AM05 predicts that Hf2BiN in P63/mmc has a V/N of 17.1 Å^3/atom.
Measurements on HfSi (Pnma) find a volume of 16.97 Å³/atom (diffraction). PET-MAD-S 1.6 (machine-learned potential) gives FeB-type hafnium monosilicide a V/N of 16.9 Å^3/atom.
MACE-MPA-0 (machine-learned potential) gives Mg2CdZnS4 in Cm a V/N of 23.1 Å^3/atom.
BEEF-vdW predicts that YAg2Al in Fm-3m has a V/N of 20.4 Å^3/atom.
In experiments on CuI (F-43m), the volume is 29.08 Å³/atom (diffraction). GFN1-xTB (tight binding) predicts that gamma-cuprous iodide has a V/N of 29.7 Å^3/atom.
r2SCAN+D3(BJ)-ATM predicts that Sc2In2YN5 in R3m has a V/N of 12.4 Å^3/atom.
PET-MAD-S 1.6 (machine-learned potential) gives Ti3SnN2 in P6_3/mmc a V/N of 12.6 Å^3/atom.
LDA predicts that TiGeO4 in I-4m2 has a V/N of 10.8 Å^3/atom.
GGA-PBEsol gives Ba2SiS4 (barium orthothiosilicate) in P2_1/m a V/N of 26.0 Å^3/atom.
LDA predicts that InGaAlP2As in Cm has a V/N of 22.2 Å^3/atom.
GGA-PBEsol gives Pb2SeTe in P-3m1 a V/N of 38.3 Å^3/atom.
TM predicts that La2BiSb in P4/mmm has a V/N of 34.8 Å^3/atom.
Experiment gives unstrained CdSe (P63mc) a volume of 28.05 Å³/atom (diffraction). GGA-PBEsol gives zinc-blende CdSe in F-43m (+2% uniaxial strain along [110]) a V/N of 28.4 Å^3/atom.
r²SCAN predicts that Lu2AsBi in R-3m has a V/N of 26.1 Å^3/atom.
r²SCAN gives B20 CoSi in P213 (+2.4% uniaxial strain along [110]) a V/N of 10.6 Å^3/atom.
r²SCAN gives LiLa2AuO2Se2 in P-4m2 (+1.6% biaxial strain in the (001) plane) a V/N of 19.6 Å^3/atom.
HSE gives Y2Pt3Si in R-3m a V/N of 17.9 Å^3/atom.
WC predicts that MgZn3SeTe2S in Pm has a V/N of 25.2 Å^3/atom.
As measured, YAuSi (P63mc) has a volume of 20.03 Å³/atom (diffraction). AM05 gives YAuSi in P6_3mc a V/N of 19.9 Å^3/atom.
Measurements on AlN (P63mc) find a volume of 10.43 Å³/atom (diffraction). PET-OMat-S (machine-learned potential) gives AlN in R3m a V/N of 10.7 Å^3/atom.
HISS predicts that TiOs2Pb in Fm-3m has a V/N of 15.8 Å^3/atom.
GGA-PBEsol gives TaAu in Pmmn a V/N of 17.2 Å^3/atom.
Measurements on unstrained AlSb (F-43m) find a volume of 28.86 Å³/atom (diffraction). r²SCAN gives AlSb (aluminium antimonide) in P6_3/mmc (+1% biaxial strain in the (0001) plane) a V/N of 23.5 Å^3/atom.
rVV10 gives SiGe3S4Se4 in Imm2 a V/N of 25.8 Å^3/atom.